Cs3TlF6 (I4/mmm): calculated and measured properties

### Volume
| source | value | notes |
|---|---|---|
| LDA | 21.98 Å³/atom | calculated |
| r2SCAN | 24.43 Å³/atom | calculated |
| PBEsol | 24.28 Å³/atom | calculated |
| SevenNet-l3i5+D3(BJ) (machine-learned potential) | 24.77 Å³/atom | calculated |
| expt. | 22.22 Å³/atom | diffraction |

### Lattice constant a
| source | value | notes |
|---|---|---|
| r2SCAN | 6.867 Å | calculated |
| expt. | 6.79 Å | diffraction |

### Lattice constant c
| source | value | notes |
|---|---|---|
| r2SCAN | 10.34 Å | calculated |
| expt. | 9.64 Å | diffraction |